Simulation summary

At the PBE level, TiHfGe2Si2 in F222, no. 22 (+0.8% (010) biaxial strain) shows a unit cell dimension a of 5.087 Å, a cell parameter along the b axis of 8.631 Å, a c of 8.983 Å, a density ρ of 7.204 g/cm³, a mean nearest-neighbor separation of 2.669 Å and a shortest Ti–X distance (X in the first shell) of 2.689 Å.
According to r2SCAN, Co3Ru3WTa in P4mm, no. 99 (+0.75% (001) biaxial strain) has a unit cell dimension a of 3.770 Å, a c of 7.367 Å, a density ρ of 13.40 g/cm³, a mean nearest-neighbor separation of 2.593 Å, a shortest W–X distance (X in the first shell) of 2.604 Å and a longest W–X distance (X = first-shell neighbor) of 2.681 Å.
According to PBEsol, GeSiO4 in P21/c, no. 14 (uniaxial strain ε = +0.75% along [001]) has a unit cell dimension a of 5.129 Å, a cell parameter along the b axis of 4.303 Å, a c of 5.156 Å, a density ρ of 5.274 g/cm³, a mean nearest-neighbor separation of 1.789 Å and a shortest Si–X distance (X in the first shell) of 1.758 Å.
In the lab, unstrained InI3 (monoclinic, P21/c) shows a density of 4.69 g/cm³ (298 K). At the r2SCAN+D3(BJ) level, InI3 in P21/c, no. 14 (-1.5% (001) biaxial strain) shows a unit cell dimension a of 9.720 Å, a cell parameter along the b axis of 6.030 Å, a c of 12.42 Å, a density ρ of 4.743 g/cm³, a mean nearest-neighbor separation of 2.717 Å and a shortest In–X distance (X in the first shell) of 2.668 Å.
According to PBEsol, GeSiN2O in Cm, no. 8 (-2.25% (100) biaxial strain) has a unit cell dimension a of 10.19 Å, a cell parameter along the b axis of 2.916 Å, a c of 4.672 Å, a density ρ of 3.879 g/cm³, a mean nearest-neighbor separation of 1.699 Å and a shortest Ge–X distance (X in the first shell) of 1.767 Å.
According to PBE, HfZr3O8 in Amm2 (+2.25% uniaxial strain along [010]) has a unit cell dimension a of 3.569 Å, a cell parameter along the b axis of 7.394 Å, a c of 10.53 Å, a density ρ of 6.932 g/cm³, a mean nearest-neighbor separation of 2.075 Å and a shortest Hf–X distance (X in the first shell) of 2.060 Å.
In experiments on CoMo2S4 (C2/m), a = 13.091, b = 3.277, c = 5.897 Å (diffraction, on the paper's own axes). At the PBEsol level, CoMo2S4 in C2/m, no. 12 (+1.5% (001) biaxial strain) shows a unit cell dimension a of 12.34 Å, a cell parameter along the b axis of 3.207 Å, a c of 5.800 Å, a density ρ of 6.062 g/cm³, a mean nearest-neighbor separation of 2.305 Å and a shortest S–X distance (X in the first shell) of 2.257 Å.
According to PBEsol, ZnNiMg in Imma, no. 74 (uniaxial strain ε = -1.5% along [100]) has a unit cell dimension a of 4.839 Å, a cell parameter along the b axis of 5.074 Å, a c of 6.814 Å, a density ρ of 5.891 g/cm³, a mean nearest-neighbor separation of 2.557 Å and a shortest Zn–X distance (X in the first shell) of 2.419 Å.
At the PBE level, CuCo4AlSe8 in F-43m (-1.5% uniaxial strain along [111]) shows a unit cell dimension a of 10.12 Å, a density ρ of 6.150 g/cm³, a mean nearest-neighbor separation of 2.388 Å, a shortest Co–X distance (X in the first shell) of 2.358 Å, a longest Co–X distance (X = first-shell neighbor) of 2.437 Å and an average strain perpendicular to the loading direction of 0.414 %.
At the r2SCAN level, TiZr2GeO8 in Cm, no. 8 (+1% (100) biaxial strain) shows a unit cell dimension a of 12.43 Å, a cell parameter along the b axis of 3.890 Å, a c of 6.923 Å, a density ρ of 4.470 g/cm³, a mean nearest-neighbor separation of 1.893 Å and a shortest Ti–X distance (X in the first shell) of 1.815 Å.
At the LDA level, CoAg in P-6m2 (-2.4% uniaxial strain along [11-20]) shows a unit cell dimension a of 2.651 Å, a c of 4.410 Å, a density ρ of 10.52 g/cm³, a mean nearest-neighbor separation of 2.578 Å, a shortest Co–X distance (X in the first shell) of 2.578 Å and a longest Co–X distance (X = first-shell neighbor) of 2.682 Å.
When GaSb (zinc blende, F-43m) is measured, the density is 5.65 g/cm³. According to PBE, wurtzite GaSb has a unit cell dimension a of 4.381 Å, a c of 7.220 Å, a density ρ of 5.300 g/cm³, a mean nearest-neighbor separation of 2.688 Å, a shortest Ga–X distance (X in the first shell) of 2.688 Å and a longest Ga–X distance (X = first-shell neighbor) of 2.700 Å.
At the rev-vdW-DF2 level, WTaSe2Te2 in P-6m2 shows a unit cell dimension a of 3.493 Å, a c of 13.50 Å, a density ρ of 9.059 g/cm³, a mean nearest-neighbor separation of 2.675 Å, a shortest Se–X distance (X in the first shell) of 2.614 Å and a longest Se–X distance (X = first-shell neighbor) of 2.614 Å.
At the PBE level, ZrTiSi2O8 in P1 shows a unit cell dimension a of 5.679 Å, a cell parameter along the b axis of 5.679 Å, a c of 9.347 Å, a density ρ of 2.056 g/cm³ and a mean nearest-neighbor separation of 1.686 Å.
At the PBEsol level, AlIn2N3 in P-3m1, no. 164 (uniaxial strain ε = +2.4% along [11-20]) shows a unit cell dimension a of 3.145 Å, a c of 15.55 Å, a density ρ of 7.329 g/cm³, a mean nearest-neighbor separation of 2.188 Å, a shortest N–X distance (X in the first shell) of 2.079 Å and a longest N–X distance (X = first-shell neighbor) of 2.331 Å.
According to r2SCAN, MoW2Ge3Si3 in I4mm, no. 107 (-2% (001) biaxial strain) has a unit cell dimension a of 3.201 Å, a c of 24.22 Å, a density ρ of 10.24 g/cm³, a mean nearest-neighbor separation of 2.612 Å, a shortest W–X distance (X in the first shell) of 2.602 Å and a longest W–X distance (X = first-shell neighbor) of 2.842 Å.
At the PBEsol level, SiGe in Cm (+1.2% uniaxial strain along [010]) shows a unit cell dimension a of 20.39 Å, a cell parameter along the b axis of 3.980 Å, a c of 5.529 Å, a density ρ of 3.872 g/cm³, a mean nearest-neighbor separation of 2.384 Å and a shortest Ge–X distance (X in the first shell) of 2.399 Å.
At the PBE level, In3CoNd in Pnma, no. 62 shows a unit cell dimension a of 9.010 Å, a cell parameter along the b axis of 4.407 Å and a c of 11.46 Å.
According to PBEsol, BiInRh2Sm in I4mm, no. 107 has a unit cell dimension a of 4.395 Å, a c of 11.52 Å, a density ρ of 10.15 g/cm³ and a mean nearest-neighbor separation of 2.765 Å.
In experiments on CuLaOSe (P4/nmm), a = 4.067, c = 8.797 Å (powder, X-ray diffraction). According to PBE, CuLaOSe in P4/nmm, no. 129 has a unit cell dimension a of 4.075 Å, a c of 8.833 Å, a density ρ of 6.734 g/cm³, a mean nearest-neighbor separation of 2.455 Å, a shortest Se–X distance (X in the first shell) of 2.525 Å and a longest Se–X distance (X = first-shell neighbor) of 2.525 Å.
At the PBE+U level, Gd2Li2Si3 in Cmcm, no. 63 shows a unit cell dimension a of 4.306 Å, a cell parameter along the b axis of 18.20 Å and a c of 6.737 Å.
Experimentally, HfGe2 (Cmcm) has a = 3.793 Å (polycrystal, powder X-ray diffraction, on the paper's own axes). At the r2SCAN level, HfGe2 in Cmcm, no. 63 (+0.5% (001) biaxial strain) shows a unit cell dimension a of 3.804 Å, a cell parameter along the b axis of 15.07 Å, a c of 3.733 Å, a density ρ of 10.05 g/cm³, a mean nearest-neighbor separation of 2.669 Å and a shortest Ge–X distance (X in the first shell) of 2.582 Å.
At the PBE+D3(BJ) level, MoTiSSe3 in P3m1, no. 156 shows a unit cell dimension a of 3.319 Å, a c of 24.75 Å, a density ρ of 5.808 g/cm³, a mean nearest-neighbor separation of 2.496 Å, a shortest Se–X distance (X in the first shell) of 2.527 Å and a longest Se–X distance (X = first-shell neighbor) of 2.560 Å.
According to PBE+U, VI3O9 in P63, no. 173 has a unit cell dimension a of 9.365 Å and a c of 5.441 Å.
According to PBEsol, SnGe2Se2Te in Immm, no. 71 has a unit cell dimension a of 4.085 Å, a cell parameter along the b axis of 5.871 Å, a c of 12.31 Å, a density ρ of 6.181 g/cm³ and a mean nearest-neighbor separation of 2.825 Å.
At the LDA level, AlGaTi2 in Pmm2, no. 25 (uniaxial strain ε = +1.5% along [100]) shows a unit cell dimension a of 2.804 Å, a cell parameter along the b axis of 5.511 Å, a c of 11.72 Å, a density ρ of 5.293 g/cm³, a mean nearest-neighbor separation of 2.745 Å and a shortest Ti–X distance (X in the first shell) of 2.738 Å.
According to PBEsol, PtCo4Fe3 in Cmmm, no. 65 (uniaxial strain ε = +2.4% along [001]) has a unit cell dimension a of 5.899 Å, a cell parameter along the b axis of 7.949 Å, a c of 3.981 Å, a density ρ of 10.65 g/cm³, a mean nearest-neighbor separation of 2.440 Å and a shortest Pt–X distance (X in the first shell) of 2.475 Å.
According to PBE, V2Ni3Sb4 in P63/mmc, no. 194 has a unit cell dimension a of 8.406 Å and a c of 5.215 Å.
At the PBEsol level, AlIn2As2Sb in P3m1, no. 156 (at p = 6 GPa) shows a unit cell dimension a of 4.178 Å, a c of 10.29 Å, a density ρ of 5.637 g/cm³, a mean nearest-neighbor separation of 2.512 Å, a shortest In–X distance (X in the first shell) of 2.562 Å and a longest In–X distance (X = first-shell neighbor) of 2.716 Å.
At the PBE level, Sr2RuNbO6 in I4/m shows a unit cell dimension a of 5.645 Å, a c of 8.045 Å, a density ρ of 6.026 g/cm³, a mean nearest-neighbor separation of 2.132 Å, a shortest Nb–X distance (X in the first shell) of 1.993 Å and a longest Nb–X distance (X = first-shell neighbor) of 1.993 Å.
According to r2SCAN, TiHfZrSr3O9 in Amm2, no. 38 (-0.75% (100) biaxial strain) has a unit cell dimension a of 4.082 Å, a cell parameter along the b axis of 5.690 Å, a c of 17.12 Å, a density ρ of 6.051 g/cm³, a mean nearest-neighbor separation of 2.129 Å and a shortest Ti–X distance (X in the first shell) of 1.926 Å.
At the PBE level, TiInCN in R3m, no. 160 shows a unit cell dimension a of 3.215 Å, a c of 15.75 Å, a density ρ of 6.668 g/cm³ and a mean nearest-neighbor separation of 2.221 Å.